trigonal GaIn₂SbAs₂ (P3m1), uniaxial [0001] strain of +0.8% | PBEsol | lattice constant a 4.300 Å | lattice constant c 10.72 Å | density 5.525 g/cm³ | mean distance to the nearest neighbour 2.620 Å | shortest distance from As to its first shell of neighbours 2.582 Å | longest distance from As to its first shell of neighbours 2.657 Å
tetragonal Nb₃Sr₂BaO₉ (P4/mmm), under biaxial strain of +1.6% in the (110) plane | r²SCAN | lattice constant a 4.058 Å | lattice constant c 12.41 Å | density 5.976 g/cm³ | mean distance to the nearest neighbour 2.196 Å | shortest distance from Ba to its first shell of neighbours 2.828 Å | longest distance from Ba to its first shell of neighbours 2.946 Å
monoclinic NiPdGeSi (Pm) | PBEsol | lattice constant a 5.466 Å | lattice constant b 3.421 Å | lattice constant c 5.928 Å | density 7.965 g/cm³ | mean distance to the nearest neighbour 2.358 Å | β of the conventional cell 90.40 °
gamma-GaSe (R3m), -3% biaxial strain in the (0001) plane | PBE+D3(BJ) | lattice constant a 3.660 Å | lattice constant c 24.20 Å | density 5.277 g/cm³ | mean distance to the nearest neighbour 2.442 Å | shortest distance from Ga to its first shell of neighbours 2.438 Å | longest distance from Ga to its first shell of neighbours 2.446 Å [lab value: unstrained GaSe (3-layer polytype, R3m): a = 3.75, c = 24 Å; unstrained GaSe (hexagonal, P63/mmc): density = 5.03 g/cm³]
α-Si3N4 (P31c), -3% biaxial strain in the (0001) plane | PBEsol | lattice constant a 7.561 Å | lattice constant c 5.761 Å | density 3.267 g/cm³ | mean distance to the nearest neighbour 1.715 Å | shortest distance from Si to its first shell of neighbours 1.704 Å | longest distance from Si to its first shell of neighbours 1.744 Å [lab value: unstrained Si3N4 (α, P31c): a = 7.759, c = 5.613 Å, density = 3.192 g/cm³ (polycrystal)]
rock-salt tantalum carbide (Fm3̄m), uniaxial [111] strain of -1% | PBEsol | lattice constant a 4.436 Å | density 14.68 g/cm³ | mean distance to the nearest neighbour 2.218 Å | shortest distance from Ta to its first shell of neighbours 2.218 Å | longest distance from Ta to its first shell of neighbours 2.218 Å | mean transverse strain 0.296 % [lab value: unstrained TaC (cubic, Fm-3m): a = 4.454 Å; unstrained TaC (face-centred cubic, Fm-3m): density = 14.3 g/cm³]
Ag2InTaO5 (P4mm), at 5 GPa | r²SCAN | lattice constant a 3.952 Å | lattice constant c 7.945 Å | density 7.915 g/cm³ | mean distance to the nearest neighbour 2.078 Å | shortest distance from Ag to its first shell of neighbours 2.468 Å | longest distance from Ag to its first shell of neighbours 2.667 Å
monoclinic AlGa₂PAs₂ (C2), under biaxial strain of +1.5% in the (001) plane | PBEsol | lattice constant a 5.679 Å | lattice constant b 17.02 Å | lattice constant c 5.513 Å | density 4.328 g/cm³ | mean distance to the nearest neighbour 2.409 Å | shortest distance from As to its first shell of neighbours 2.455 Å
monoclinic Pt₂SnTiS₈ (C2/m), under biaxial strain of +1.2% in the (001) plane | PBE | lattice constant a 12.01 Å | lattice constant b 7.297 Å | lattice constant c 7.236 Å | density 5.118 g/cm³ | mean distance to the nearest neighbour 2.433 Å | shortest distance from Pt to its first shell of neighbours 2.404 Å
TbSm2Mn2Ge3 (Cmcm) | PBE | lattice constant a 4.270 Å | lattice constant b 11.17 Å | lattice constant c 14.20 Å
HfMn6Sn6 (P6/mmm), -0.75% uniaxial strain along [0001] | PBEsol | lattice constant a 5.322 Å | lattice constant c 8.747 Å | density 9.444 g/cm³ | mean distance to the nearest neighbour 2.692 Å | shortest distance from Mn to its first shell of neighbours 2.653 Å | longest distance from Mn to its first shell of neighbours 2.755 Å [lab value: unstrained HfMn6Sn6 (P6/mmm): a = 5.449, c = 8.977 Å (300 K, neutron powder diffraction)]
Mg4STe3 (P-4m2), -0.75% biaxial strain in the (001) plane | PBE | lattice constant a 4.445 Å | lattice constant c 12.56 Å | density 3.426 g/cm³ | mean distance to the nearest neighbour 2.694 Å | shortest distance from S to its first shell of neighbours 2.534 Å | longest distance from S to its first shell of neighbours 2.534 Å